Simulation summary

formula & symmetry & case & functional & remark & result & experiment \\
\hline
Pd3Au2In2Sn & #160 & - & PBEsol & - & bulk modulus 104 GPa & - \\
dititanium carbide (Ti2C) & #164 & (11-20) surface plane, 9.1 Å thin film & vdW-DF3-opt2 & - & computed band gap 0.0 eV & - \\
RbAgO2 & #63 & (100) surface plane, 11.6 Å thin film & r2SCAN & - & surface energy 0.2 J/m2 & - \\
Nb2O2F3 & #15 & - & PBEsol & - & volume 13 Å³/atom & volume 12.79 Å³/atom (296 K, diffraction) \\
TaNb2Mo3 & #35 & - & rev-vdW-DF2 & - & density of states within about 0.2 eV of the Fermi level 0.668 states/eV per atom & - \\
ordered Cu2ZnSi0.5Ge0.5Se4 & #38 & - & WC & - & computed band gap 0.0 eV & - \\
Au12CuIn3 & #123 & neutral indium vacancy (site 2 of 2), 32 atoms per supercell & BEEF-vdW & - & density of states within about 0.4 eV of the Fermi level 0.307 states/eV per atom & - \\
CsNaPH & P3m1 & (11-20) surface, 15.2 Å film & HSE06 & - & surface energy 0.3 J/m2 & - \\
AuAg4In & #65 & (100) surface plane, 4.1 Å thin film & r2SCAN+SOC & - & surface energy 1.0 J/m2 & - \\
Ca3Au4Sn & #166 & substitutional copper impurity at the gold site (14-fold site), on 1 of 16 sublattice sites & LDA & - & density of states within about 0.4 eV of the Fermi level 0.400 states/eV per atom & - \\
moncheite (platinum ditelluride) & - & - & r2SCAN & - & lattice constant a 4.048 Å; lattice constant c 5.533 Å & a = 4.01, c = 5.201 Å (CdI2 type) \\
V2NiCu & #123 & (110) surface plane, 7.0 Å thin film & HSE06 & doubtful: it includes the strain energy of another functional's geometry & surface energy 2.4 J/m2 & - \\